{"compound": "KMo3S3", "space_group": "P63/m", "method": "r2SCAN", "formation energy from the elements [eV per atom]": -0.95}
{"compound": "Mn5(TeO3)4Cl2", "space_group": "P21/c", "experimental value": "volume 15.94 Å³/atom (293 K, diffraction)", "method": "r2SCAN+U+rVV10", "average volume per atom [Å^3/atom]": 15.5}
{"compound": "herzenbergite (tin monosulfide)", "system": "(0 1 1) face", "method": "r2SCAN+rVV10", "surface energy γ [J m-2]": 0.41}
{"compound": "Fe6Ge2B", "space_group": "P-62m", "method": "r2SCAN", "crystal density [g/cc]": 7.97, "energy relative to the most stable decomposition products [meV atom⁻¹]": 22, "cohesive energy per atom [eV per atom]": 4.76, "DOS(EF) [per eV per atom]": 0.51}
{"compound": "Ti2PSe2", "space_group": "R-3m", "method": "r2SCAN+rVV10", "crystal density [g/cc]": 4.94, "energy relative to the most stable decomposition products [meV atom⁻¹]": 14, "cohesive energy per atom [eV per atom]": 5.06, "DOS(EF) [per eV per atom]": 0.40}
{"compound": "CaNi4In6", "space_group": "I-42m", "method": "r2SCAN", "crystal density [g/cc]": 7.57, "energy relative to the most stable decomposition products [meV atom⁻¹]": 20, "cohesive energy per atom [eV per atom]": 3.48, "DOS(EF) [per eV per atom]": 0.49}
{"compound": "P4S10 (phosphorus pentasulfide)", "space_group": "P-1", "method": "r2SCAN+D4", "modulus of rigidity (G) [GPa]": 5, "elastic modulus [GPa]": 13}
{"compound": "Ti3NbAl2", "space_group": "P-3m1", "system": "(11-21) face", "method": "r2SCAN", "electron work function [eV]": 3.88}
{"compound": "Rb3MnO3", "space_group": "P21/c", "method": "derived from the RPA on the spins' coupling (on r2SCAN+U's orbitals)", "magnitude of the RPA energy difference between FM and the most stable non-FM spin configuration [meV per magnetic atom]": 38}
{"compound": "MgZr2Ag", "space_group": "P4/mmm", "method": "r2SCAN", "average volume per atom [Å^3/atom]": 20.7}
{"compound": "NdMg2FeO6", "space_group": "Pc", "method": "r2SCAN+U", "modulus of rigidity (G) [GPa]": 82, "elastic modulus [GPa]": 207}
{"compound": "Ba2PBr", "space_group": "R-3m", "method": "r2SCAN+rVV10", "formation energy from the elements [eV per atom]": -1.85}
{"compound": "cubic cesium lead bromide", "space_group": "Pm-3m", "method": "AFQMC on cohesion (with the RPA's size correction)", "auxiliary-field QMC cohesive energy E_coh [eV per atom]": 3.133, "correlation share of E_coh [%]": 35}
{"compound": "ZnGaAsS", "space_group": "R3m", "system": "(11-20) face", "method": "r2SCAN+rVV10", "surface energy γ [J m-2]": 0.73}
{"compound": "Ti3ZnO", "space_group": "Cmcm", "method": "r2SCAN", "average volume per atom [Å^3/atom]": 13.4}
{"compound": "ScGaTe3", "space_group": "Cmc21", "method": "r2SCAN+rVV10", "bulk modulus B [GPa]": 28}
{"compound": "tetragonal tungsten disilicide", "system": "(0 0 1) face", "experimental value": "WSi2 (I4/mmm): work function 4.62 eV", "method": "r2SCAN", "electron work function [eV]": 4.60}
{"compound": "GdNi2Ga", "space_group": "Pmma", "method": "r2SCAN", "formation energy from the elements [eV per atom]": -0.52}
{"compound": "Ni5P4 (pentanickel tetraphosphide)", "space_group": "P63mc", "method": "PBEsol+DMFT at 600 K with a fixed double counting, paramagnetic", "charge gap of the paramagnetic DMFT solution [eV]": 0.0, "mass renormalisation factor within DMFT": 1.24, "coefficient of the T-linear electronic heat capacity per formula unit in DMFT [mJ/(mol K²)]": 8.6, "highest DMFT-calculated instantaneous local moment along the quantization axis [μB]": 1.01, "maximum single-axis long-lived local moment of the paramagnetic phase from DMFT [μB]": 0.10}
{"compound": "Sc3Au4Zn2", "space_group": "Amm2", "method": "r2SCAN", "r2SCAN full-QHA average linear CTE at 300 K [ppm/K]": 15.0, "degree of cancellation of the positive thermal expansivity contribution by negative-γ phonon modes at T = 300 K (r2SCAN meta-GGA) [%]": 0.00}
{"compound": "Ca2BiMnO6", "space_group": "P-1", "system": "(1 0 0) face", "method": "r2SCAN", "surface energy γ [J m-2]": 0.79}
{"compound": "Si2TeS", "space_group": "P21/m", "method": "r2SCAN+rVV10", "crystal density [g/cc]": 3.62, "energy relative to the most stable decomposition products [meV atom⁻¹]": 170, "cohesive energy per atom [eV per atom]": 3.96, "DOS(EF) [per eV per atom]": 0.02}
{"compound": "Ruddlesden–Popper Sr3V2O7", "space_group": "I4/mmm", "method": "r2SCANh", "calculated minimum direct energy gap [eV]": 1.37, "crystal density [g/cc]": 5.29, "energy relative to the most stable decomposition products [meV atom⁻¹]": 1}
{"compound": "Heusler MgNi2Sn", "method": "r2SCAN", "crystal density [g/cc]": 7.58, "energy relative to the most stable decomposition products [meV atom⁻¹]": 14, "cohesive energy per atom [eV per atom]": 3.80, "DOS(EF) [per eV per atom]": 0.48}
{"compound": "LaNiO2(O2)", "space_group": "P-1", "method": "r2SCAN", "total magnetic moment per atom [μ_B/atom]": 0.00}
{"compound": "LiV4O5F7", "space_group": "P1", "method": "r2SCAN+U", "remark": "the magnetic order is undecided", "largest site-resolved magnetic moment [μB]": 0.77, "saturation magnetization [T]": 0.00, "lowest energy among non-FM spin configurations, referenced to FM [meV per magnetic atom]": -1}
{"compound": "SrRuO3 (SRO)", "space_group": "Pnma", "method": "derived from VASP (r2SCAN) and from the RPA on formation and cohesion (on r2SCAN's orbitals)", "ΔEf(RPA) − ΔEf(DFT) [eV per atom]": 0.11}
{"compound": "MgZr2H6", "space_group": "R-3m", "method": "r2SCAN", "bulk modulus B [GPa]": 101}
{"compound": "Ti2NbC3", "space_group": "Pnma", "system": "(0 1 0) face", "method": "r2SCAN", "surface energy γ [J m-2]": 1.65}
{"compound": "ThCN", "space_group": "C2/m", "method": "the RPA on the volume (on r2SCAN's orbitals)", "equilibrium volume V0 within the random phase approximation (RPA) [Å^3/atom]": 16.88}
{"compound": "Mn3Co2", "space_group": "P4132", "method": "r2SCAN", "largest site-resolved magnetic moment [μB]": 3.83, "saturation magnetization [T]": 1.91, "magnitude of the spin polarisation P at the Fermi energy [%]": 21, "lowest energy among non-FM spin configurations, referenced to FM [meV per magnetic atom]": -26}
{"compound": "ilmenite-type NiMnO3", "space_group": "R-3", "method": "derived from the RPA on the spins' coupling (on r2SCAN+U's orbitals)", "RPA stabilisation of the most favourable antiparallel state with respect to the ferromagnet [meV per magnetic atom]": 95}